{"formula": "K₃LiIrO₄", "sg": "C2/c", "xc": "r²SCAN", "theoretical band gap [eV]": 1.21}
{"formula": "Rh₃TiTe₆", "sg": "P-31c", "xc": "r²SCAN", "theoretical density [g/cc]": 7.78, "signed distance to the hull of all other phases (positive above) [meV/atom]": 14, "cohesive energy of the solid [eV atom⁻¹]": 4.02, "DOS(EF) [per eV per atom]": 0.44}
{"formula": "CsCrCl₃", "sg": "Pbcn", "xc": "r²SCAN+rVV10", "site magnetic moment (max.) [μB]": 3.38, "magnetisation μ0M [T]": 0.00, "energy advantage of parallel spin alignment over the best alternative arrangement [meV per magnetic atom]": -54, "measured": "CsCrCl3 (phase not stated): ordered moment = 3.2 μB (for Cr, neutron diffraction)"}
{"formula": "TlCrO₃", "sg": "R3c", "xc": "r²SCAN", "cell volume per atom [Å^3/atom]": 11.2}
{"formula": "Hf₃GeO₈", "sg": "I-42m", "xc": "HSE", "cell volume per atom [Å^3/atom]": 10.8}
{"formula": "NaAuSb", "sg": "P6₃mc", "xc": "r²SCAN+rVV10", "magnetic moment [μB/atom]": 0.00}
{"formula": "MgHfN2", "sg": "I41/amd", "xc": "HSE", "theoretical Eg (direct) [eV]": 1.80, "theoretical density [g/cc]": 8.59, "signed distance to the hull of all other phases (positive above) [meV/atom]": -148}
{"formula": "Rh2Pt7B", "sg": "R3m", "xc": "GGA-PBE", "magnetic moment [μB/atom]": 0.00}
{"formula": "FeZr(BO₃)₂", "sg": "R-3", "xc": "GGA-PBE", "heat of formation [eV atom⁻¹]": -2.36}
{"formula": "Ca₂LuNbO₆", "sg": "P2₁/c", "xc": "HSE", "theoretical band gap [eV]": 5.01}
{"formula": "CoO₂", "sg": "Pnnm", "case": "spin-unpolarized", "xc": "r²SCAN", "heat of formation [eV atom⁻¹]": -1.06}
{"formula": "NaHf₂VF₁₁", "sg": "C2/m", "xc": "r²SCAN+U", "site magnetic moment (max.) [μB]": 2.28, "magnetisation μ0M [T]": 0.00, "energy advantage of parallel spin alignment over the best alternative arrangement [meV per magnetic atom]": -1}
{"formula": "SrCaSnS₄", "sg": "Ama2", "xc": "r²SCAN+rVV10", "theoretical density [g/cc]": 3.44, "signed distance to the hull of all other phases (positive above) [meV/atom]": 57, "cohesive energy of the solid [eV atom⁻¹]": 4.46}
{"formula": "Lu2NiAs2", "sg": "P63/mmc", "xc": "r²SCAN", "magnetic moment [μB/atom]": 0.00}
{"formula": "MnSn₂", "sg": "I4/mcm", "xc": "r²SCAN", "cell volume per atom [Å^3/atom]": 21.1, "measured": "volume = 20.13 Å³/atom (diffraction)"}
{"formula": "Mn₃AsSe₂", "sg": "Immm", "xc": "r²SCAN", "remark": "the magnetic order is undecided", "magnetic moment [μB/atom]": 0.00}